DFT results

r2SCAN+rVV10 run on C8H8N18O8 (space group P-1, #2) finished: bulk modulus B0 = 20 GPa
DFT-r2SCAN run on high-temperature monoclinic BiPO4 finished: bulk modulus B0 = 61 GPa [lab value: BiPO4 (monazite-type monoclinic (phase II), P21/c): bulk modulus 101 GPa (300 K, high-pressure powder XRD)]